DFT results

Sc4BS3 in Cmmm
functional: TM
calculated VBM–CBM gap: 0.00 eV

RbClF2 in R-3m
functional: HSE
calculated VBM–CBM gap: 5.32 eV

rhombohedral Au3GaAlSb5 in R3m, No. 160, at the lattice parameters of In3GaAlSb5
functional: r²SCAN+SOC
calculated VBM–CBM gap: 0.00 eV

monoclinic magnesium metastannate in P2_1/m, No. 11, -1.5% biaxial strain parallel to (001)
functional: HSE06+D3(BJ)
calculated VBM–CBM gap: 3.30 eV
lab value: MgSnO3 (phase not stated): optical gap = 3.38 eV (film, direct allowed, spray-deposited from 1:1 Mg:Sn solution, annealed at 500 C, Tauc plot)

hexagonal MoIr3 in P6_3/mmc, No. 194, -0.75% biaxial strain parallel to (0001)
functional: LDA
calculated VBM–CBM gap: 0.00 eV

4H-carborundum in P6_3mc, No. 186, -0.5% biaxial strain parallel to (11-20)
functional: HSE
calculated VBM–CBM gap: 3.13 eV
lab value: unstrained SiC (4H, P63mc): band gap = 3.23 eV (300 K)

NbZrCGe in P-6m2
functional: HSE
calculated VBM–CBM gap: 0.00 eV

monoclinic Ba2AuIn3 in Cm, No. 8, +3% biaxial strain parallel to (001)
functional: HSE
calculated VBM–CBM gap: 0.00 eV

monoclinic dilithium peroxide in C2/m, No. 12, -1.2% axial strain in the [010] direction
functional: PBE0-1/3
calculated VBM–CBM gap: 6.62 eV
lab value: unstrained LiO (P63/mmc): optical gap = 3.0 eV (powder, 295 K, UV/Vis diffuse reflectance)

monoclinic disodium disulfide in C2/m, No. 12
functional: HSE
calculated VBM–CBM gap: 2.51 eV

rhombohedral Ba3Ca3Bi2SbH3 in R32, No. 155, under 4 GPa
functional: HSE
calculated VBM–CBM gap: 1.01 eV

tetragonal CsRbCaCl4 in I4mm, No. 107, +1.2% biaxial strain parallel to (001)
functional: r²SCAN
calculated VBM–CBM gap: 5.63 eV